mBEEF predicts that a neutral Pd vacancy (VPd) (4-fold site) in Pd₃RhCa₂Ge₄ in P4̄m2 (40-atom host supercell) has a density of states within about 0.4 eV of the Fermi level of 0.432 states/eV per atom.

DFT-LDA gives the (110) surface of InBN2 in I-42d (7.9 Å film) an electron affinity of 4.47 eV.

AM05 predicts that Si on the As site (SiAs) (next to 1 Al and 3 In) in AlInAsSb in P3m1 (1 in every 8 substituted) has a calculated gap between filled and empty levels of 0.000 eV.

HSE predicts that Rh on the Sb site (RhSb) in permingeatite (Cu₃SbSe₄) (1 in every 4 substituted) has a density of states within about 0.4 eV of the Fermi level of 0.085 states/eV per atom.

GGA-PBEsol gives BeSnPbSe₃ in P2₁/m a mean distance from Pb to its 7 nearest neighbours of 3.129 Å.

GGA-PBEsol predicts that the (110) surface of Ta2Pd3 in I4/mmm (7.9 Å film) has a surface energy of 2.48 J/m2.

r²SCAN gives the CuNiSb₂ (112̄0) surface in P3̄m1 (slab thickness = 14.2 Å) a density of states within about 0.2 eV of the Fermi level of 0.414 states/eV per atom.

When undoped Cu3V2O8 (P-1) is measured, the band gap is 2.18 eV (powder, diffuse reflectance). HSE12s gives Al on the Cu site (Al_Cu) (4-fold site) in α-copper(II) orthovanadate (1 in every 6 substituted) a calculated widest gap near the Fermi level of 2.721 eV, a calculated gap between filled and empty levels of 0.000 eV, a net spin moment of the cell of 4 μB and a largest spin moment on one atom of 0.824 μB.

HSE12 gives a neutral As interstitial (Asᵢ) in Al₂In₅PAs₆ in Imm2 (28-atom host supercell) a calculated gap between filled and empty levels of 0.000 eV and a largest spin moment on one atom of 0.255 μB.

HSE gives Zn substituting for Sc (site 1 of 2) in Y3ScO6 in R-3 (1 in 4) a calculated widest gap near the Fermi level of 5.109 eV, a calculated gap between filled and empty levels of 0.526 eV, a net spin moment of the cell of 1 μB and a largest spin moment on one atom of 0.120 μB.

HSEsol predicts that the In₇Mg₂ (101̄0) surface in P3̄1m (slab thickness = 10.3 Å) has a density of states within about 0.2 eV of the Fermi level of 0.390 states/eV per atom.

r²SCAN gives TiCoSi in P-62m a volume of 12.7 Å³/atom.

HSE gives Ti₄CdMg₃N₈ in P1 a mean distance from Mg to its 4 nearest neighbours of 2.109 Å.

GGA-PBEsol gives Ag3Zn3Al2 in C2/m a formation energy of -0.03 eV/atom.

r²SCAN predicts that the Cr₂V (0 1 0) surface in Cmcm (slab thickness = 6.1 Å) has a density of states within about 0.2 eV of the Fermi level of 1.012 states/eV per atom.

HSE gives InZnPS in R3m a calculated smallest direct gap of 1.675 eV.

HSE predicts that the CdPb₄S₅ (1 0 0) surface in I4/m (slab thickness = 9.2 Å) has an electron affinity of 3.10 eV.

HISS predicts that a neutral Pt interstitial (Ptᵢ) in Sn₃Pt₂RhLa₃ in P31m (27-atom host supercell) has a density of states within about 0.4 eV of the Fermi level of 0.286 states/eV per atom.

r²SCAN gives the Sn₂V (1 0 1) surface in I4/mcm (slab thickness = 10.3 Å) a mean distance to the nearest neighbour of 2.671 Å, a distance between the film's outermost nuclei of 9.068 Å and a shortest distance between two atoms of 2.465 Å.

TASK gives LaBaSi₂ in Cmcm a calculated band gap of 0.00 eV.

SOGGA gives Fe₅Ge in P3̄m1 a density of states within about 0.2 eV of the Fermi level of 0.816 states/eV per atom, a spin polarisation near the Fermi level of -20.95 % and a largest spin moment on one atom of 2.378 μB.

HSE12s gives the Al₃Ga₄Ag (0 1 0) surface in C2/m (slab thickness = 5.8 Å) a calculated band gap of 0.00 eV.

r2SCAN+rVV10 gives Re on the Nb site (ReNb) in lithium niobite (LiNbO₂) (1 in every 8 substituted) a net spin moment of the cell of 2 μB and a largest spin moment on one atom of 0.642 μB.

r2SCAN+D3(BJ) gives TiZrHfSe₆ in Cm a formation energy of -1.47 eV/atom.